LiTl2ScCl6 [R-3, No. 148] / HSE06 / calculated least direct gap: 5.05 eV
tetragonal TlInSe2 [I4/mcm] / HSE06 / calculated least direct gap: 1.21 eV [measured: smallest direct gap 1.36 eV (TlSe type, single crystal, forbidden direct transition fit, optical absorption)]
RbCl3 [R-3m, No. 166] / HSE06 / calculated least direct gap: 3.99 eV
CsBi3O5 [R3m, No. 160] / HSE06 / calculated least direct gap: 2.73 eV
Ba3SrTa2O9 [P63/m] / PBE0 / calculated least direct gap: 6.61 eV / density: 6.73 g/cm³
rutile ZnF2 [P42/mnm] / HSE06 / calculated least direct gap: 6.19 eV [measured: band gap 7.0 eV]
YBi2O4I [P4/mmm, No. 123] / HSE06 / calculated least direct gap: 2.68 eV
Cu2WSe4 [Pma2, No. 28] / HSE06 / calculated least direct gap: 1.60 eV
spinel HgAl2S4 / HSE06 / calculated least direct gap: 2.38 eV / calculated band gap with spin-orbit coupling: 2.34 eV / density: 4.65 g/cm³ / energy above competing phases: 9 meV/atom [measured: density 4.68 g/cm³ (spinel, metastable high-pressure phase, X-ray density)]
Li3MoO4(OH) [Cc, No. 9] / HSE06 / calculated least direct gap: 4.19 eV
Al2S3 [Cc, No. 9] / r²SCAN / calculated least direct gap: 3.79 eV [measured: Al2S3 (P61): band gap 4.1 eV]
RbAgCrO4 [Cmcm, No. 63] / HSE06 / calculated least direct gap: 2.80 eV
GeIBr [Pnma, No. 62] / HSE06 / calculated least direct gap: 3.15 eV
NaCuZn3Te4 [P63mc] / HSE06+D3 / calculated least direct gap: 2.06 eV / density: 5.84 g/cm³
TlSbTe2 [R-3m, No. 166] / HSE06 / calculated least direct gap: 0.32 eV
WSeS [P-6m2, No. 187] / HSE06 / calculated least direct gap: 1.30 eV [measured: WSeS (alloy, P63/mmc): optical gap 1.77 eV (1 layer, micro-photoluminescence peak)]
TcO3F [P21/c, No. 14] / HSE06 / calculated least direct gap: 3.87 eV
LiBiMgO4 [Imma, No. 74] / HSE06 / calculated least direct gap: 2.64 eV
Ga2PSe [P-3m1, No. 164] / HSE06 / calculated least direct gap: 1.27 eV
KLi2F3 [P-62m] / HSE06 / calculated least direct gap: 8.35 eV
CaO [P63/mmc, No. 194] / HSE06 / calculated least direct gap: 5.56 eV [measured: CaO (phase not stated): smallest direct gap 6.93 eV (85 K, from exciton states)]
K2MgBr4 [I4/mmm, No. 139] / HSE06 / calculated least direct gap: 5.30 eV
CsLaO2 [P63/mmc] / r²SCAN / calculated least direct gap: 3.42 eV
SrInAsO [R3m, No. 160] / HSE06 / calculated least direct gap: 1.57 eV
Sr3UN4 [Fmm2] / HSE06 / calculated least direct gap: 2.46 eV
ilmenite CdTiO3 [R-3, No. 148] / HSE06 / calculated least direct gap: 4.75 eV [measured: CdTiO3 (R-3): band gap 4.03 eV (film, 174.85 nm, UV-Vis transmission)]
K2Pd(CN)4 [P21/c] / HSE06 / calculated least direct gap: 5.54 eV / density: 2.05 g/cm³ / energy above competing phases: 67 meV/atom
K2Nb2WO9 [P3m1, No. 156] / HSE06 / calculated least direct gap: 3.64 eV / calculated band gap with spin-orbit coupling: 3.38 eV
ScMgCuP2 [P3m1, No. 156] / HSE06 / calculated least direct gap: 1.45 eV
Tl4SiO4 [I41/a] / HSE06 / calculated least direct gap: 3.50 eV / density: 6.74 g/cm³
Tl4GeS4 [Cc, No. 9] / HSE06 / calculated least direct gap: 2.50 eV
Ga2TeS2 [I41md, No. 109] / r2SCAN+rVV10 / calculated least direct gap: 2.55 eV